{"formula": "orthorhombic cesium thiocyanate", "sg": "Pnma", "xc": "optB88-vdW", "theoretical minimum vertical gap between the valence and conduction bands [eV]": 4.25}
{"formula": "CsCl-type cesium bromide", "xc": "HSE06+D3", "theoretical minimum vertical gap between the valence and conduction bands [eV]": 5.86, "measured": "band gap = 7.3 eV"}
{"formula": "KSbSe2", "sg": "P-1", "case": "on the r2SCAN+rVV10 structure", "xc": "r2SCAN0", "theoretical minimum vertical gap between the valence and conduction bands [eV]": 2.95}
{"formula": "BaCuSF", "sg": "P4/nmm", "case": "on the r2SCAN structure", "xc": "LC-ωPBE", "theoretical minimum vertical gap between the valence and conduction bands [eV]": 7.57, "measured": "band gap = 3.2 eV (optical measurement)"}
{"formula": "marcasite-type ruthenium diantimonide", "case": "single point on the r2SCAN geometry", "xc": "HSE06 with spin-orbit coupling", "theoretical minimum vertical gap between the valence and conduction bands [eV]": 0.91, "measured": "smallest direct gap = 0.79 eV (orthorhombic marcasite-type, single crystal, along c, infrared reflectivity)"}
{"formula": "B1 lithium bromide", "case": "single point on the r2SCAN geometry", "xc": "an optimally tuned hybrid with spin-orbit coupling", "theoretical minimum vertical gap between the valence and conduction bands [eV]": 7.77, "measured": "band gap = 7.6 eV (NaCl structure)"}
{"formula": "cubic silver tungstate", "case": "single point on the r2SCAN geometry", "xc": "HSE06", "theoretical minimum vertical gap between the valence and conduction bands [eV]": 3.31, "measured": "band gap = 3.21 eV (powder, diffuse reflectance)"}
{"formula": "cubic osmium ditelluride", "sg": "Pa-3", "xc": "HSE06", "theoretical minimum vertical gap between the valence and conduction bands [eV]": 0.66}
{"formula": "willemite-type zinc germanate", "case": "single point on the r2SCAN geometry", "xc": "B3LYP", "theoretical minimum vertical gap between the valence and conduction bands [eV]": 4.33, "measured": "band gap = 4.4 eV (powder, diffuse reflectance)"}
{"formula": "orthorhombic Zn₄Si₂O₇(OH)₂·H₂O", "sg": "Imm2", "xc": "PBE0", "theoretical minimum vertical gap between the valence and conduction bands [eV]": 6.18}
{"formula": "YAP (yttrium orthoaluminate)", "xc": "revTPSS", "theoretical minimum vertical gap between the valence and conduction bands [eV]": 5.71}
{"formula": "γ-Si3N4", "sg": "Fd-3m", "case": "on the r2SCAN structure", "xc": "HSE06", "theoretical minimum vertical gap between the valence and conduction bands [eV]": 4.79, "measured": "band gap = 4.8 eV (cubic spinel, powder, soft X-ray absorption and emission spectroscopy)"}
{"formula": "monoclinic Cs₂Hg₃I₈", "sg": "Cm", "xc": "HSE06, corrected for spin-orbit coupling", "remark": "it relaxed far from the starting structure", "theoretical minimum vertical gap between the valence and conduction bands [eV]": 2.54}
{"formula": "triclinic thallium antimony sulfide", "case": "r2SCAN+rVV10 optimized structure", "xc": "G₀W₀@PBE", "theoretical minimum vertical gap between the valence and conduction bands [eV]": 2.03, "measured": "smallest direct gap = 1.69 eV (300 K, reflectivity)"}
{"formula": "Rh2O3", "sg": "R-3c", "case": "on the r2SCAN structure", "xc": "G₀W₀@r2SCAN, plus r2SCAN's shift by spin-orbit coupling", "theoretical minimum vertical gap between the valence and conduction bands [eV]": 1.79, "measured": "Rh2O3 (III, Pbca): band gap = 1.2 eV"}
{"formula": "ilmenite-type sodium bismuthate", "case": "single point on the r2SCAN geometry", "xc": "DD-RSH-CAM with spin-orbit coupling", "theoretical minimum vertical gap between the valence and conduction bands [eV]": 3.96}